DFT results

Within HSE, CsGeI6Sb (P-31m) is found to have a formation energy per atom of -0.7 eV atom⁻¹. Within MACE-MPA-0 (machine-learned potential), CdGa4Se7 (C2/c) is found to have a formation energy per atom of -0.5 eV atom⁻¹. Ag3Mg (Pmmn) was studied in GGA-PBEsol, where its formation energy per atom equals -0.2 eV atom⁻¹. Al3NiRu (Cmcm) was studied in r2SCAN+rVV10, where its formation energy per atom equals -0.6 eV atom⁻¹. Mg2ZrCu (Cmcm) was studied in TM (remark: doubtful: it includes the strain energy of another functional's geometry), where its formation energy per atom equals 0.0 eV atom⁻¹. Within RPA@r2SCAN, BMnSi (P21/m) is found to have a formation energy per atom of -0.3 eV atom⁻¹. Sc2Se3 (Immm) was studied in AM05 (remark: doubtful: it includes the strain energy of another functional's geometry), where its formation energy per atom equals -1.2 eV atom⁻¹. Within LAK, MoN2Ta (Pmma) (remark: doubtful: it includes the strain energy of another functional's geometry) is found to have a formation energy per atom of -0.7 eV atom⁻¹. Within SevenNet-0 (machine-learned potential), Ti3PbO (Cmcm) (remark: doubtful: it relaxed to a cell whose proportions differ from the given one's by over 8%) is found to have a formation energy per atom of -1.1 eV atom⁻¹. MgTaCoAu (P4mm) was studied in SCAN+rVV10, where its formation energy per atom equals -0.2 eV atom⁻¹. HfSi4C4Sn (Cm) was studied in GGA-PBEsol, where its formation energy per atom equals 0.2 eV atom⁻¹. Within PET-OMat-S (machine-learned potential), AsFeTi (P-62m) is found to have a formation energy per atom of -0.7 eV atom⁻¹. LiMgPbPt (F-43m) was studied in GGA-PBEsol, where its formation energy per atom equals -0.5 eV atom⁻¹. Within GGA-PBEsol, GdZn5 (P6/mmm) is found to have a formation energy per atom of -0.3 eV atom⁻¹. Within r²SCAN, W3Ru2 (R-3m) is found to have a formation energy per atom of 0.3 eV atom⁻¹. Within PET-OMat-S (machine-learned potential), MgSn4S2Te3 (I4/mmm) is found to have a formation energy per atom of -0.4 eV atom⁻¹. Within r²SCAN, Ge2PbSSe2 (P3m1) (remark: doubtful: it includes the strain energy of another functional's geometry) is found to have a formation energy per atom of -0.3 eV atom⁻¹. LuO6Ti2Y (P-3m1) was studied in DFT-LDA (remark: doubtful: it includes the strain energy of another functional's geometry), where its formation energy per atom equals -3.5 eV atom⁻¹. Ni7Zn (Fm-3m) was studied in GGA-PBEsol, where its formation energy per atom equals -0.1 eV atom⁻¹. BiCaLi (P4/nmm) was studied in OFR2, where its formation energy per atom equals -0.9 eV atom⁻¹. Ni4Rh5 (C2/m) was studied in PET-OMat-S (machine-learned potential), where its formation energy per atom equals 0.0 eV atom⁻¹. Within PET-OMAD-S (machine-learned potential), Al4Cu3La2Mg (P-4m2) (remark: doubtful: it relaxed to a cell whose proportions differ from the given one's by over 8%) is found to have a formation energy per atom of -0.3 eV atom⁻¹. CCuNO (P21/m) was studied in r2SCAN+D3(BJ), where its formation energy per atom equals -0.3 eV atom⁻¹. Within DFT-LDA, In3S4Se2Y3 (P1) (remark: doubtful: it includes the strain energy of another functional's geometry) is found to have a formation energy per atom of -1.4 eV atom⁻¹. Within HSE, Pb3Se4 (C2/m) (remark: doubtful: it includes the strain energy of another functional's geometry) is found to have a formation energy per atom of -0.3 eV atom⁻¹. Within r2SCAN+SOC, Bi2Ta3VZr3 (P-62m) is found to have a formation energy per atom of -0.1 eV atom⁻¹. BiTe (P63/mmc) was studied in OFR2, where its formation energy per atom equals 0.1 eV atom⁻¹. Experiment gives BiTe (P-3m1) a formation enthalpy of -34 kJ/mol, or -0.1762 eV/atom (298 K, EMF of concentration cells). PbSnCdSe3 (I4mm) was studied in WC, where its formation energy per atom equals -0.5 eV atom⁻¹. Mn5Ru (P-62m) was studied in r2SCAN+rVV10, where its formation energy per atom equals 0.4 eV atom⁻¹. MoO6W2 (P-31m) was studied in r²SCAN, where its formation energy per atom equals -1.9 eV atom⁻¹. O12Ru7Si2 (C2/c) was studied in LAK (remark: doubtful: it includes the strain energy of another functional's geometry), where its formation energy per atom equals -1.3 eV atom⁻¹. Within MS1, MgNi2Si3 (I4/mmm) (remark: doubtful: it includes the strain energy of another functional's geometry) is found to have a formation energy per atom of -0.2 eV atom⁻¹.